Computed values

Crystal; Space group; Case; observed; Method; Remark; Result
Heusler MnCo2Si; -; -; formation enthalpy -169.6 kJ/mol, or -0.4394 eV/atom (powder, 298 K, high-temperature direct synthesis calorimetry); revPBE; -; E_form -0.43 eV per atom
tetragonal Au2Hf; No. 139; -; -; OFR2; -; magnetic moment 0.00 Bohr magnetons per atom
orthorhombic ZnDyCsTe3; No. 63; -; band gap 2.12 eV (orthorhombic, approximate); RPBE; 4f levels left out; calculated energy band gap 1.54 eV
Heusler Co2TiAl; Fm-3m; -; formation enthalpy -220 kJ/mol (powder, 298 K, high-temperature direct synthesis calorimetry); PBE+D3; -; E_form -0.66 eV per atom
L12 IrMn3; No. 221; -; ordered moment 2.6 μB (L12 (AuCu3 type), for Mn); r2SCAN+rVV10; -; spin magnetic moment of Mn 3.69 μ_B
Ba9SrTi10O30; P4; -; -; PBE0; -; E_form -3.26 eV per atom
orthorhombic hexacarbonylchromium (CrC6O6); No. 62; -; -; BLYP; it relaxed far from the starting structure; calculated direct gap E_g^dir 3.76 eV
orthorhombic ZrGeTe4; No. 36; -; -; HSE06, corrected for spin-orbit coupling; -; calculated direct gap E_g^dir 0.90 eV
cubic lanthanum zirconate (La2Zr2O7); No. 227; -; formation enthalpy -4102 kJ/mol (powder, 298 K, high-temperature oxide melt drop solution calorimetry); PBE0; -; E_form -3.68 eV per atom
parawollastonite-type cadmium metasilicate; -; -; formation enthalpy -1189 kJ/mol (monoclinic, 298 K); PET-OMat (a learned potential that was trained on PBE), at its own relaxed structure and not DFT's; -; E_form -2.12 eV per atom
YAG (YAG); -; with r2SCAN cell and atomic positions; band gap 8.0 eV; DD-r2SCANH with spin-orbit coupling; -; calculated direct gap E_g^dir 7.77 eV
cadmium silicon phosphide chalcopyrite; -; -; bulk modulus 97 GPa (chalcopyrite); B3LYP; -; incompressibility 74 GPa
trigonal iron(II) bromide (FeBr2); No. 164; -; saturation moment per atom 1.416 μB (in a saturating field, 4.2 K, magnetization above the metamagnetic transition at 3.15 T); DFT (PBE); in its own antiferromagnetic order; magnetic moment 0.00 Bohr magnetons per atom
monoclinic Ta2K3AsS11; No. 9; -; -; HSE06+D3; -; "length of lattice vector a 14.115 Å; lattice parameter b 12.158 Å; lattice constant c 9.324 Å; β angle 100.42 °"
Ba6SbB3S12; P21/c; -; -; revPBE+D3; -; calculated energy band gap 2.52 eV
B20 CoSi; P213; -; a = 4.447 Å (FeSi type (B20), X-ray diffraction); DFT (PBEsol); -; length of lattice vector a 4.387 Å
cubic Pd3Lu; No. 221; -; volume 16.43 Å³/atom (diffraction); r2SCANh; -; mean atomic volume 16.6 Å3/atom
orthorhombic titanium(III) oxychloride (TiOCl); No. 59; -; a = 3.361, b = 3.786, c = 8.045 Å (diffraction, on the paper's own axes); DFT (LDA); -; "length of lattice vector a 3.175 Å; lattice parameter b 3.941 Å; lattice constant c 7.272 Å"
chalcopyrite ZnGeP2; I-42d; -; -; PBE0; the highest polar mode's; zone-center TO phonon frequency 406 cm⁻¹
orthorhombic Pd3Si; No. 62; -; a = 5.735, b = 7.555, c = 5.26 Å (diffraction, on the paper's own axes); r2SCAN0; -; "length of lattice vector a 5.814 Å; lattice parameter b 7.516 Å; lattice constant c 5.228 Å"
L12 TaRh3; Pm-3m; -; volume 14.38 Å³/atom (diffraction); HSEsol; -; mean atomic volume 13.9 Å3/atom
D024 HfPd3; P63/mmc; -; formation enthalpy -354 kJ/mol; rVV10; -; E_form -0.84 eV per atom
hexagonal Co3V; No. 194; -; a = 5.032, c = 12.27 Å (diffraction); DFT (PBEsol); -; length of lattice vector a 4.910 Å
α-thorium dicarbide; No. 15; -; formation enthalpy -117.2 kJ/mol (monoclinic, 298 K); PET-MAD (a learned potential that was trained on r2SCAN), at its own relaxed structure and not DFT's; -; E_form -0.40 eV per atom
geversite (platinum diantimonide); -; -; -; vdW-DF2; -; incompressibility 71 GPa
rhombohedral SrNa2GeS4; No. 161; -; a = 23.543, c = 6.946 Å (296 K, diffraction); r2SCAN+D4; -; "length of lattice vector a 23.540 Å; lattice constant c 6.921 Å"
orthorhombic InGdBa2Se5; No. 36; -; volume 29.57 Å³/atom (153 K, diffraction); DFT (LDA); -; mean atomic volume 28.0 Å3/atom
cubic titanium carbide; -; -; formation enthalpy -185 kJ/mol (NaCl type, 298 K); r2SCAN+rVV10; -; E_form -1.01 eV per atom
C15 Cr2Zr; -; -; -; LAK; -; "isotropic modulus of rigidity 54.4 GPa; polycrystalline Young's modulus E 134 GPa; isotropic Poisson's ratio 0.228"
EuMnO3; Pnma; -; volume 11.67 Å³/atom (diffraction); PBE+D3; -; mean atomic volume 11.1 Å3/atom
chalcopyrite cadmium tin arsenide; -; -; -; DFT (PBEsol); -; mean atomic volume 28.0 Å3/atom
K3SmGa3B12S12I; P6322; -; -; r2SCAN+D3; -; E_form -0.93 eV per atom